Computed values

PBEsol+D3 gives a (10-10) slab of 4H-ZnS (13.3 Å film) an ionization potential of 5.9 eV. Measurements on ZnS (phase not stated) find an ionisation energy of 7.5 eV (photothreshold).
PBE gives Nb incorporated on the Mn sublattice (Nb$_{\mathrm{Mn}}$) in tetragonal MnO$_2$ (space group P4$_2$nm, no. 102) (1 in 12) (remark: doubtful: the moment doesn't fit the electron count, so bands are partly filled on this k-mesh) a net spin magnetisation per cell of 2.92 μ_B and a maximum local spin moment of 2.657 μ_B.
PBEsol gives tetragonal V$_2$MnCo (space group P4/mmm, no. 123) a DOS within ~0.2 eV of E$_F$ of 0.845 states/eV per atom, a Fermi-surface average of v$_F$ of 2.575 10⁵ m/s, a spin polarization P close to the Fermi level of 41.69 %, a maximum local spin moment of 1.092 μ_B, a VRH shear modulus G of 91.66 GPa and an aggregate Young's modulus Y (VRH) of 243.3 GPa.
LDA gives Zn4S2SeTe (space group Cm) a reciprocal of the direction-averaged inverse hole effective mass of 0.232 m_0.
PBE gives rhombohedral LiMgZnMn$_3$O$_8$ (space group R3m, no. 160) a magnetic moment per atom of 0.6 μB/atom.
PET-OMat-S (machine-learned potential) predicts that MoSi2-type Ti2Pd (space group I4/mmm) has a cell volume per atom of 16 A^3/atom. When it is measured, the volume is 16.00 Å³/atom (diffraction).
LDA predicts that a (010) slab of monoclinic YScN$_2$ (space group C2/m, no. 12) (5.0 Å film) has an electron affinity of 2.8 eV.
PBE gives a neutral Te-on-Ge antisite defect (Te$_{\mathrm{Ge}}$) in alpha-GeTe (space group R3m, no. 160) (32-atom cell, Te-rich) (remark: doubtful: it includes the strain energy of another functional's geometry) a defect formation energy of 0.6 eV.
MACE-MPA-0 (machine-learned potential) predicts that rock-salt ZrN (space group Fm-3m) has a polycrystalline longitudinal sound velocity of 7.667 km/s, a transverse elastic wave velocity in the polycrystal of 4.220 km/s and a Debye temperature derived from elastic moduli of 607.6 K. Measurements on it find a Debye temperature of 515 K (B1, calorimetric, computed per mole of metal atoms, not per mole of all atoms, low-temperature specific heat).
PBE predicts that a neutral missing Se atom (V$_{\mathrm{Se}}$) in trigonal Hf$_2$S$_3$Se (space group P3m1, no. 156) (24-atom cell) (remark: doubtful: the moment doesn't fit the electron count, so bands are partly filled on this k-mesh) has a net spin magnetisation per cell of 1.147 μ_B and a maximum local spin moment of 0.351 μ_B.
r2SCAN+rVV10 predicts that a (11-20) slab of rhombohedral SnGeSTe (space group R3m, no. 160) (8.3 Å film) has a calculated electronic band gap of 0.8 eV.
HSE06@PBE gives a (100) slab of orthorhombic Ga$_3$AsP$_2$ (space group Cmc2$_1$, no. 36) (5.8 Å film) an electron affinity of 4.3 eV.
PBE+D3(BJ) gives trigonal TeSe$_3$ (space group P3$_1$21, no. 152) a cell volume per atom of 26 A^3/atom.
MACE-MPA-0 (machine-learned potential) predicts that a (010) slab of orthorhombic Pd$_4$Au$_3$Ag$_2$In$_3$ (space group Imm2, no. 44) (6.3 Å film) has a surface formation energy of 0.9 J m⁻².
LDA gives a (110) slab of tetragonal HfTiN$_2$ (space group P4/mmm, no. 123) (4.3 Å film) a work function φ of 3.0 eV.
r2SCAN predicts that a (001) slab of monoclinic HfTiO$_4$ (space group C2/m, no. 12) (19.6 Å film) has a mean nearest-neighbour (NN) spacing of 1.900 angstrom, a distance between the top and bottom atomic planes of the slab of 17.75 angstrom and a minimum atomic pair distance r$_{min}$ of 1.791 angstrom.
HSE03 gives a (110) slab of InAs (about 9 Å thick, with Sb for the outermost As) an electron affinity of 3.6 eV.
PW91 predicts that a (101) slab of tetragonal KFe$_2$As$_2$ (space group I4/mmm, no. 139) (7.2 Å film) has a calculated electronic band gap of 0.0 eV. In experiments on bulk KFe2As2 (I4/mmm), the band gap is 0 eV (a metal, no gap).
r2SCAN gives the (11-20) surface of In2Ga2AlSb5 (space group R3m) (4.5 Å film) a mean nearest-neighbour (NN) spacing of 2.665 angstrom, a distance between the top and bottom atomic planes of the slab of 3.115 angstrom and a minimum atomic pair distance r$_{min}$ of 2.602 angstrom.
MACE-MPA-0 (machine-learned potential) gives a neutral missing N atom (V$_{\mathrm{N}}$) (site 4 of 4) in trigonal WMoN$_2$ (space group P3m1, no. 156) (under -2% of biaxial strain in the (0001) plane, 32-atom cell, from the pure elements) a defect formation energy of 1.4 eV.
PBEsol predicts that a (110) slab of tetragonal CdZnTe$_2$ (space group I-42d, no. 122) (4.5 Å film) has an electron affinity of 3.2 eV.
PBE predicts that Fe incorporated on the Al sublattice (Fe$_{\mathrm{Al}}$) in tetragonal TiCo$_2$Al (space group P4/mmm, no. 123) (25% Fe) (remark: doubtful) has a DOS within ~0.4 eV of E$_F$ of 0.674 states/eV per atom and a spin polarization P close to the Fermi level of 10.54 %.
HSE06@PBE gives a sheet of Mo3WSe8 an electron affinity of 3.3 eV.
PET-OMAD-S (machine-learned potential) gives a (010) slab of orthorhombic TaNbSb$_2$ (space group Imm2, no. 44) (7.4 Å film) a surface formation energy of 1.8 J m⁻².